First-principles data

formula & symmetry & functional & longitudinal sound speed c$_l$ [km s⁻¹] & transverse sound velocity [km s⁻¹] & θ$_D$ [K] & experimental value \\
\hline
Ca$_3$Al$_2$Si$_3$O$_{12}$ & Ia-3d & BEEF-vdW & 8.97 & 5.29 & 791 & longitudinal speed of sound 9.31 km/s (grossular (garnet)), transverse speed of sound 5.453 km/s (grossular garnet, 300 K, isotropic average from elastic moduli), Debye temperature 816 K (single crystal, from elastic constants, mean sound speed from measured single-crystal elastic constants) \\
Pd$_2$Si & P-62m & revPBE & 5.03 & 2.27 & 303 & Debye temperature 337 K (calorimetric, low-temperature specific heat) \\
hcp Zn & P63/mmc & LAK & 4.36 & 2.49 & 325 & longitudinal speed of sound 4210 m/s, or 4.21 km/s (rolled), transverse speed of sound 2421 m/s (293 K, rolled), Debye temperature 327 K (hcp, approximate) \\
CaWO4 & I41/a & LAK & 4.91 & 2.64 & 370 & longitudinal speed of sound 4.553 km/s (tetragonal, 295 K, Hill average of single-crystal elastic constants), transverse speed of sound 2.466 km/s (tetragonal, 293 K, Hill average of single-crystal elastic constants), Debye temperature 349.1 K (tetragonal, 293 K, from elastic constants, Hill average of measured adiabatic single-crystal elastic constants) \\
LuFe$_2$O$_4$ & R-3m & PBE+U & 5.61 & 2.78 & 397 & - \\
Nb$_2$CAs MAX phase & - & r2SCAN & 7.03 & 4.06 & 549 & Debye temperature 520 K (211 MAX phase, calorimetric) \\
γ′-Ni3Al & Pm-3m & vdW-DF3-opt2 & 6.41 & 3.44 & 505 & Debye temperature 467 K (Cu3Au type, calorimetric, from fit at 10 to 15 K) \\
Yb$_2$Ni$_{12}$P$_7$ & P-6 & r2SCAN & 5.71 & 2.89 & 419 & - \\
blue gold (AuIn$_2$) & - & LDA & 3.20 & 1.47 & 174 & Debye temperature 187 K (CaF2 type, calorimetric, extrapolated to 0 K) \\
cyclohexasulfur (S) & - & optB86b-vdW & 3.36 & 2.03 & 228 & S (Fddd): Debye temperature 174 K (calorimetric, from T-cubed law below 20 K) \\
YAuGe & P63mc & PBE+D3 & 4.21 & 2.33 & 282 & Debye temperature 289 K (calorimetric, T^3 term of the low-temperature specific heat) \\
zincite (ZnO) & - & r2SCAN & 6.00 & 2.71 & 399 & longitudinal speed of sound 6.4 km/s (zincite), transverse speed of sound 2.803 km/s (zincite, polycrystal, 298 K, 99% dense, ultrasonic interferometry), Debye temperature 416 K (wurtzite, extrapolated to 0 K) \\